At the DFT (r2SCAN) level, a neutral vacancy on the calcium sublattice (site 2 of 2) in Ca₂BiSb (calcium bismuth antimonide) in #160 (32-atom cell) shows a density of states within about 0.4 eV of the Fermi energy of 0.242 states/eV per atom.

At the hybrid DFT (HSE06) level, Pt2CuGa in P4/mmm shows a density of states within about 0.4 eV of the Fermi energy of 0.188 states/eV per atom.

According to DFT (r2SCAN), a neutral bismuth-on-indium antisite (site 1 of 3) in intermetallic In₄Bi₃ in #148 (28-atom cell) has a density of states within about 0.4 eV of the Fermi energy of 0.464 states/eV per atom.

According to DFT (r2SCAN), a bismuth dopant on a titanium site (site 2 of 2) in titanium trialuminide in #139 (12.5% Bi) has a cell length a of 3.886 angstrom, a lattice parameter c of 34.43 angstrom, an average distance from the impurity site to the 12 nearest atoms of 3.092 angstrom and a relative change in volume per atom of 4.199 %.

At the LDA (VWN) level, intermetallic ErGa in #63 shows a net magnetic moment μ of 1.28 μB/atom.

According to hybrid DFT (HSE06), MgMn2F6 in R-3 has a cell length a of 5.653 angstrom, a lattice parameter c of 15.25 angstrom, a mass density of 2.929 g/cm³, a mean nearest-neighbor separation of 2.005 angstrom and a separation of the closest pair of atoms of 1.992 angstrom.

According to HISS, a (1 0 0)-oriented surface of plutonium oxide chloride in #129 (7.9 Å film) has a maximum local spin moment of 4.363 μ_B.

According to hybrid DFT (HSE06), a neutral In vacancy (site 5 of 5) in In5GaP4Sb2 in P3m1 (36-atom cell) (remark: doubtful) has a total magnetic moment per cell of 0.500 μ_B and a maximum local spin moment of 0.132 μ_B.

At the rVV10 level, a sheet of Bi₂Ga₂Sb₂Te₉ in #12 (1 layer) shows a ΔEf of -0.06 eV/atom.

According to DFT (PBEsol), a neutral carbon-on-nitrogen antisite (site 2 of 3) in C₃N₃Ti₄V₂ in #156 (48-atom cell, from the pure elements) (remark: doubtful: the cell may not be fully relaxed) has a ΔEf of 1.86 eV.

At the DFT (PBEsol) level, Sn substituting for Si (site 2 of 4) in RuSi4P4 in P1 (1 in 16) (remark: doubtful: the cell isn't fully relaxed) shows a substitutional energy of 0.90 eV.

According to DFT (r2SCAN), the (001) surface of K2CdSnS4 in I-42m (13.4 Å film) has a surface formation energy of 0.83 J m-2.

At the DFT (PBEsol) level, Sc4Cu5Ag in Amm2 shows a mean atomic volume of 15.9 Å3/atom.

When undoped TeO3 (VF3-type rhombohedral (phase I, beta-TeO3), R-3c) is measured, the band gap is 3.25 eV (powder). According to DFT (PBEsol), an iridium dopant on a tellurium site in beta-tellurium(VI) oxide (1 in 8) (remark: doubtful) has a calculated max. energy gap near EF of 0.540 eV.

At the HSEsol level, CuNaS₄SnZn in #82 shows a direction-averaged hole mass mh (harmonic mean) of 0.610 m0 and a mixing energy relative to Na₂ZnSnS₄ and Cu₂ZnSnS₄ in the I4̄2m structure of 30.49 meV/atom.

In experiments on undoped SnO2 (phase not stated), the band gap is 3.6 eV (macroscopic bulk). At the hybrid DFT (HSE06) level, a silicon dopant on an oxygen site in pyrite-type tin(IV) oxide (6.25% Si) shows a calculated max. energy gap near EF of 1.352 eV and a calculated HOMO-LUMO energy gap ΔEHL of 1.163 eV.

According to DFT (PBEsol), Ba2HfZrF12 in C222 (remark: doubtful: two programs disagree under PBEsol) has a conduction-band effective mass of 7.46 m0.

At the N12 level, a (1 0 0)-oriented surface of Ag₂GeS₂Se in #36 (17.7 Å film) (remark: doubtful: it includes the strain energy of another functional's geometry) shows a surface formation energy of 0.09 J m-2.

According to mTASK, Si substituting for O in ZrGeO4 in I41/a (12.5% Si) has a calculated max. energy gap near EF of 3.371 eV and a calculated HOMO-LUMO energy gap ΔEHL of 3.371 eV.

At the mBEEF level, a (1 0 1)-oriented surface of intermetallic LaY₄Ag in #123 (10.4 Å film) shows a density of states within about 0.2 eV of the Fermi energy of 1.422 states/eV per atom.

According to PBEsol+D3, a (0 0 1)-oriented surface of Ca₂LaO₆Sb in #14 (12.3 Å film) (remark: doubtful: the cells may differ in a second way, such as a distortion that only some of them made, so their differences needn't come from the stated change) has a CBM depth below vacuum of 1.10 eV.

According to hybrid DFT (HSE06), a neutral vacancy on the scandium sublattice (site 5 of 5) in intermetallic Sc₁₂GaAl₃ in #123 (32-atom cell, from the pure elements) (remark: doubtful: it includes the strain energy of another functional's geometry) has a ΔEf of 1.31 eV.

At the vdW-DF-C09 level, a (101̄0)-oriented surface of LaScPt₂Ge₂ (lanthanum scandium platinum germanide) in #164 (3.8 Å film) shows a WF of 4.42 eV.

At the DFT-LDA level, Pd2NiAu3Sn6 in C2/m shows a density of states within about 0.4 eV of the Fermi energy of 0.407 states/eV per atom.